Task: estimate the r²SCAN result for Zn4Hg3Se3Te4 (space group R3m) ((0001) in-plane biaxial strain of +1%).
Answer: lattice parameter along the a axis 4.361 Å, cell length c 74.58 Å, crystallographic density D_x 6.532 g/cm³, mean nearest-neighbour (NN) spacing 2.625 Å, distance from selenium to the closest atom in its first coordination shell 2.459 Å and distance from selenium to the furthest atom in its first coordination sphere 2.656 Å

Task: estimate the PBEsol result for Pt3RuNi4 (space group Pmm2).
Answer: ΔE_f 0.01 eV atom⁻¹

Q: What does PBEsol give for Nb4Mo8IrRh3 (space group Cm)?
A: The DOS within ~0.4 eV of E_F is 1.089 states/eV per atom.

As measured, GeSe2 (amorphous) has a density of 4.16 g/cm³ (293 K).
Q: What does HSE06+D3 give for GeSe2 (space group P21/c)?
A: The crystallographic density D_x is 4.320 g/cm³, the mean nearest-neighbour (NN) spacing is 2.362 Å, the lattice parameter along the a axis is 6.400 Å, the lattice parameter b is 17.80 Å, the cell length c is 6.343 Å and the conventional unit cell angle β is 101.1 °.

Task: estimate the RPA@r2SCAN result for Na2SiMoN4 (space group I-4).
Answer: ΔE_f -0.61 eV atom⁻¹

Task: estimate the HSE12 result for PbBF5 (space group Pmn21).
Answer: computed band gap 7.26 eV

Task: estimate the r²SCAN result for Ca3Ga2O6 (space group I4/mmm) (uniaxial [100] strain of +2%, laterally clamped).
Answer: strong optical absorption onset E_onset at 10 μm⁻¹ 4.814 eV, power reflection coefficient at 589 nm 11.00 %, index of refraction at 589 nm 1.992, imaginary refractive index (589 nm) 0.000, index of refraction at 193 nm 2.355 and imaginary refractive index (193 nm) 0.504

Task: estimate the MACE-MPA-0 (machine-learned potential) result for MgCr5S8 (space group F-43m).
Answer: longitudinal wave velocity of the polycrystalline aggregate 5.711 km s⁻¹, S-wave velocity of the polycrystalline material 2.711 km s⁻¹ and Debye characteristic temperature from elastic data 341.4 K

Q: What does PBEsol give for MgGa2Se3Te (space group C2)?
A: The electron band mass is 0.17 m0.

Task: estimate the SevenNet-l3i5 (machine-learned potential) result for Ca2GeSe4 (space group Cmmm).
Answer: softest optical mode frequency at q = 0 (negative if unstable) 49.01 1/cm

Q: What does PET-MAD-S 1.6 (machine-learned potential) give for Pt3Ag5 (space group Cmmm) (+4.5% shear strain between [100] and [010])?
A: The ΔE vs. the undeformed cell is 6.054 meV per atom and the shear stress is 2.694 GPa.

When PdSn3 (Cmce) is measured, the volume is 22.45 Å³/atom (diffraction).
Q: What does r²SCAN give for PdSn3 (space group Pmmn)?
A: The volume is 23.4 Å3/atom.

Experiment gives unstrained MgGeO3 (C2/c) a volume of 10.88 Å³/atom (293 K, diffraction).
Task: estimate the r²SCAN result for MgGeO3 (space group Pbca) (-1.5% biaxial strain in the (001) plane).
Answer: volume 11.1 Å3/atom

Q: What does TASK give for IrPt4Ag3 (space group P3m1)?
A: The DOS within ~0.2 eV of E_F is 0.849 states/eV per atom, the spin polarization near E_F is -14.29 % and the largest single-site spin moment (m_max) is 0.765 μB.

Task: estimate the PBEsol result for Co2O (space group P-31m).
Answer: ΔE_f -0.21 eV atom⁻¹

Q: What does r²SCAN give for SrPdSb2O6 (space group R3)?
A: The electron band mass is 1.14 m0.